Computed values

LiFeF4 [I-4]; HISS; calculated band-gap energy: 7.24 eV
tetragonal HfIr2B2 [I4/mmm]; DFT (LDA); volume per atom: 12.0 Å³/atom
tetragonal Cu2CoSiS4 [I-42m]; SevenNet-l3i5 (machine-learned potential) (remark: not the ground state); lowest Γ-point phonon frequency excluding acoustic modes (imaginary reported as negative): 79.74 cm⁻¹
two-layer pseudowollastonite (monocalcium silicate), +2% biaxial strain parallel to (001); DFT-r2SCAN; volume per atom: 13.5 Å³/atom [experiment: unstrained CaSiO3 (C2/c): volume 13.27 Å³/atom (diffraction)]
ScTaO4 [C2/c]; DFT-HSE06; calculated direct band gap: 5.514 eV
cubic MgMo2O4 [Fd-3m]; PBEsol+SOC; DOS near EF (about ±0.4 eV): 0.481 states/eV per atom
orthorhombic RbBa2TaO5 [Immm], -0.8% biaxial strain parallel to (010); evGW0@PBEsol; calculated direct band gap: 4.993 eV
tetragonal Cr3CoSn2 [P4mm]; DFT (LDA); DOS near EF (about ±0.4 eV): 1.245 states/eV per atom; largest atomic spin magnetic moment: 0.000 μB
orthorhombic TaPt2 [Cmcm], under uniaxial strain of +1.5% in the [100] direction, other dimensions fixed; MACE-MPA-0 (machine-learned potential); lowest Γ-point phonon frequency excluding acoustic modes (imaginary reported as negative): 48.90 cm⁻¹
K2TeO4 [I4/mmm], on the lattice of Rb2TeO4; DFT-HSE06; calculated band-gap energy: 2.68 eV
YLiO2 [R-3m]; DFT-r2SCAN; directional harmonic mean hole mass ⟨1/mh*⟩⁻¹: 1.388 mₑ; median optical transition energy: 9.265 eV
tetragonal Sr3Al2Se6 [I4/mmm]; WC (remark: doubtful: it includes the strain energy of another functional's geometry); ΔHf: -1.42 eV per atom
monoclinic La2Hf2O7 (LHO) [C2/m], in the La2Ti2O7 lattice; DFT-HSE06; calculated band-gap energy: 5.33 eV [experiment: La2Hf2O7 (Fd-3m): band gap 5.6 eV (film, photoconductivity)]
Lu3AgGa2 [P4/mmm]; PET-OMat-S (machine-learned potential) (remark: doubtful: it relaxed to a cell whose proportions differ from the given one's by over 8%); polycrystalline shear modulus in the Voigt-Reuss-Hill approximation: 27.15 GPa; Hill-averaged Young's modulus: 71.88 GPa; single-crystal elastic constant C11: 81.18 GPa; single-crystal elastic constant C12: 56.46 GPa; single-crystal elastic constant C13: 62.82 GPa; single-crystal elastic constant C33: 87.99 GPa
trigonal Sc2ZrN3 [P-3m1]; PET-OMat-S (machine-learned potential); single-crystal elastic constant C44: 154.1 GPa; Poisson's ratio νH in the Hill approximation: 0.201; polycrystalline P-wave velocity: 8.871 km s⁻¹; transverse wave speed cT in a polycrystalline solid: 5.425 km s⁻¹; Debye temperature derived from elastic moduli: 785.2 K
orthorhombic ordered In0.25Ga0.75As0.5P0.5 [Amm2]; DFT-HSE06; calculated band-gap energy: 1.25 eV
TaRu3Al2 [P4/mmm]; DFT-PBEsol; lowest Γ-point phonon frequency excluding acoustic modes (imaginary reported as negative): 92.10 cm⁻¹
orthorhombic MnNiO2 [Cmmm]; rigid-ion Morse (force field) (remark: doubtful); lowest Γ-point phonon frequency excluding acoustic modes (imaginary reported as negative): 129.8 cm⁻¹
rock salt zinc monoxide, under uniaxial strain of -0.75% in the [001] direction; SCAN+rVV10; strain-induced change in total energy: 0.234 meV per atom; longitudinal stress in uniaxial tension (+) or compression (−): -0.980 GPa
rhombohedral Ba2Rh2Zn [R-3m], -1.6% biaxial strain parallel to (0001); DFT-PBEsol (remark: doubtful: two programs disagree under PBEsol); strain-induced change in total energy: -1.023 meV per atom
orthorhombic ordered Zn0.5Hg0.5Se [Cmmm]; Stillinger-Weber (force field); transverse wave speed cT in a polycrystalline solid: 1.755 km s⁻¹; Debye temperature derived from elastic moduli: 194.3 K
trigonal CaAg2Se2 [P-3m1]; vdW-DF-C09; ΔHf: -0.87 eV per atom
monoclinic Mg2NbO3 [C2/m]; optB88-vdW; calculated band-gap energy: 0.00 eV
trigonal As2Se3 (diarsenic triselenide) [P-3m1]; HSE06+D3(BJ); volume per atom: 21.9 Å³/atom [experiment: As2Se3 (P21/c): volume 25.62 Å³/atom (diffraction)]
cubic Ti2NbZn [Fm-3m]; DFT-PBEsol; ΔHf: -0.06 eV per atom
trigonal MoSSe [P3m1]; r2SCAN+D3(BJ) (remark: without LO-TO splitting); ω_max(Γ): 463 cm⁻¹ [experiment: MoSSe (P3m1): highest zone-centre phonon 442 cm⁻¹ (film, 1 layer, 10 K, Raman)]
Ga2AsSb [P-4m2], +2.25% biaxial strain in the (001) plane, other dimensions held; DFT-HSE06; calculated band-gap energy: 0.51 eV [experiment: unstrained GaAs0.5Sb0.5 (alloy, F-43m): band gap 0.81 eV]
tetragonal ScCo3Al2 [P4/mmm]; DFT-HSE06; ΔHf: -0.32 eV per atom
rhombohedral Sb2S2Se [R-3m], pressure: 1.5 GPa; rVV10; calculated direct band gap: 0.167 eV [experiment: Sb2S2Se (alloy, Pnma): band gap 1.42 eV (film, optical transmission)]
tetragonal SrCuPb [I4_1md]; PET-MAD-S 1.6 (machine-learned potential); ΔHf: -0.36 eV per atom
rhombohedral Hf2InN [R3m]; DFT-PBEsol; single-crystal elastic constant C13: 103.6 GPa; single-crystal elastic constant C33: 254.6 GPa; single-crystal elastic constant C44: 94.55 GPa; Poisson's ratio νH in the Hill approximation: 0.246; polycrystalline P-wave velocity: 4.783 km s⁻¹; transverse wave speed cT in a polycrystalline solid: 2.775 km s⁻¹
Si3C [Imm2]; GFN1-xTB (tight binding); DOS near EF (about ±0.2 eV): 0.244 states/eV per atom